Sc2NbVO8 (Amm2) | DFT (r2SCAN) | V/N 13.6 Å³/atom
In₂Te₃ (C2/m) | HSE06+D3 | V/N 36.2 Å³/atom; vs lab value: In2Te3 (F-43m): volume 35.18 Å³/atom (diffraction)